Computed values

We ran PET-MAD-S 1.6 (machine-learned potential) on Ag2AuPt3Pd4La2 [Pm, #6] and found that its polycrystalline shear modulus in the Voigt-Reuss-Hill approximation is 39.55 GPa, its modulus of elasticity (Hill average) is 106.9 GPa, its highest zone-center phonon frequency of the computed cell is 242.0 cm^-1, its energy relative to the composition-weighted average of LaPd2Pt2Ag and LaPd2Au2Ag in their Imm2 forms is -2.339 meV atom⁻¹, its isotropic Poisson ratio (VRH) is 0.352 and its longitudinal sound speed in the polycrystalline material is 3.725 km s⁻¹.

We ran AM05 on ZrGa2-type Al2Ti and found that its density of electronic states g(E) within roughly 0.2 eV on either side of the Fermi level is 0.430 states/eV per atom.

We ran r2SCAN+rVV10 on CuInSn2O6 [R3] and found that its formation energy is -1.6 eV atom⁻¹.

We ran PET-MAD-S 1.6 (machine-learned potential) on Hf2ZnGa [P4/mmm] and found that its C44 is 85.91 GPa, its isotropic Poisson ratio (VRH) is 0.287, its longitudinal sound speed in the polycrystalline material is 3.971 km s⁻¹, its speed of sound (shear waves, polycrystal) is 2.170 km s⁻¹ and its Θ_D (elastic) is 275.6 K.

We ran PET-OMat-S+D3(BJ) (machine-learned potential) on the rubidium iridium selenide RbIrSe2 [R-3m, #166] (in the KIrSe2 lattice) and found that its lowest optical phonon frequency at Γ (imaginary shown as negative) is 89.01 cm^-1.

We ran DFT (r2SCAN) on intermetallic ScCdNi4 [F-43m, #216] (in the ScMnNi4 lattice) and found that its average distance from each atom to its closest neighbor is 2.510 angstrom and its average nearest-neighbor distance at the 16-coordinate Cd site is 2.820 angstrom.

We ran DFT (r2SCAN) on the rubidium cadmium hydride Rb3CdH5 [I4/mcm, #140] and found that its static k value is 8.

When intermetallic LaYNiCu [Amm2, #38] is calculated with hybrid DFT (HSE06), the theoretical band gap is 0.0 eV.

We ran DFT (r2SCAN) on Y2WN4 [Fddd] and found that its electron effective mass m* is 0.37 m₀.

We ran hybrid DFT (HSE06) on the manganese zinc gallium silicide Mn4Zn3GaSi4 [Amm2, #38] (in the Mn4Zn3GaGe4 lattice) and found that its magnetization M is 1.3 μ_B/atom.

When Ba2RuZnN [P4/mmm] is calculated with hybrid DFT (HSE06) (remark: without LO-TO splitting), the highest optical phonon frequency at Γ is 646 cm^-1.

As measured, unstrained NiGe (Pnma) has a volume of 13.40 Å³/atom (diffraction). When orthorhombic NiGe [Pnma] (-1.5% uniaxial strain along [010]) is calculated with DFT (PBEsol), the cell volume per atom is 13 Å³ per atom.

When intermetallic TiNbCo10 [C2/m, #12] is calculated with SevenNet-0 (machine-learned potential), the speed of sound (shear waves, polycrystal) is 2.674 km s⁻¹ and the Θ_D (elastic) is 396.1 K.

When rubidium hexachlorozirconate [R-3, #148] is calculated with LDA (VWN), the theoretical band gap is 3.5 eV.

When Sc4HfCd [P4/mmm] is calculated with hybrid DFT (HSE06), the theoretical band gap is 0.0 eV.

When SnCdMgSe2S [Cm, #8] is calculated with DFT (r2SCAN), the reciprocal of the direction-averaged inverse hole effective mass is 0.481 m₀ and the energy relative to the composition-weighted average of MgCdSnS3 and MgCdSnSe3 in their P3m1 forms is 5.464 meV atom⁻¹.

We ran DFT (PBEsol) on the sodium thorium antimonide Na2ThSb2 [P-3m1, #164] and found that its formation energy is -0.6 eV atom⁻¹.

We ran DFT-LDA on the calcium zinc oxide CaZn3O4 [Pm-3m, #221] (remark: doubtful: the cell and its end members may not have kept one structure) and found that its energy relative to the composition-weighted average of CaO and ZnO in their Fm-3m forms is 96.44 meV atom⁻¹.

When CsKHgO2 [I4mm] is calculated with DFT (r2SCAN) (remark: without LO-TO splitting), the highest optical phonon frequency at Γ is 619 cm^-1.

When the cadmium copper silicide CdCu6Si [P-6m2, #187] is calculated with DFT (PBEsol), the formation energy is 0.0 eV atom⁻¹.

When Ba2HFI2 [P-4m2, #115] (+1.6% strain applied along the [110] axis) is calculated with DD-r2SCANH, the theoretical lowest direct bandgap is 5.651 eV.

When Mo3TaSe7Te [P3m1, #156] is calculated with optB88-vdW, the cell volume per atom is 22 Å³ per atom.

We ran hybrid DFT (HSE06) on zinc nitride [C2/m, #12] and found that its cell volume per atom is 11 Å³ per atom.

When phi-In2Ag is calculated with HISS, the density of electronic states g(E) within roughly 0.2 eV on either side of the Fermi level is 0.308 states/eV per atom.